Computed values

Compound  Symmetry  Case  Functional  Remark  Volume per atom [Å3/atom]  lab value
In$_{4}$Ga$_{3}$P$_{3}$As$_{4}$  No. 160  +3% strain applied along the [0001] axis  DFT-HSE06  -  25  -
SrCaS$_{2}$  No. 166  biaxially strained by +1% in the (10$\bar{1}$0) plane  PET-MAD-S 1.6 (machine-learned potential)  -  26  -
L12 TiRh$_{3}$  -  -1.5% strain applied along the [001] axis  optB88-vdW  -  14  unstrained TiRh3 (Pm-3m): volume = 13.96 Å³/atom (diffraction)
Bi$_{2}$Sb$_{2}$STe$_{5}$  No. 160  -  r²SCAN+rVV10  -  32  -
AuCu$_{5}$  No. 123  -  DFT-r2SCAN  -  13  -
BaSrFe$_{2}$C$_{6}$  No. 225  -  DFT-PBEsol  -  12  -
NaGaAs  No. 12  biaxially strained by -3% in the (001) plane  DFT-HSE06  -  23  -
IrIn2  Fm-3m  -  DFT-r2SCAN  -  21  -
Si3CGe2  I-4m2  -2.4% uniaxial strain along [110]  optPBE-vdW  -  17  -
Nb$_{2}$Se  No. 129  -  r²SCAN+D3(BJ)  -  19  Nb2Se (C2/m): volume = 18.51 Å³/atom (diffraction)
Cd$_{2}$HgS$_{2}$Te  No. 44  -  DFT (LDA)  -  27  -
VRhZn  No. 129  biaxially strained by -1% in the (001) plane  DFT-r2SCAN  -  13  -
monoclinic AgCNS  -  -  optB86b-vdW  doubtful: it relaxed to a cell whose proportions differ from the given one's by over 8%  17  volume = 18.00 Å³/atom (293 K, diffraction)
TiPtNiZn  No. 119  -0.75% strain applied along the [100] axis  vdW-DF-cx  -  13  -
Zn$_{3}$Ag$_{5}$Al$_{4}$  No. 8  -  DFT-r2SCAN  -  16  -
NiCo2SiGe  P-6m2  at 6 GPa  DFT-r2SCAN  -  12  -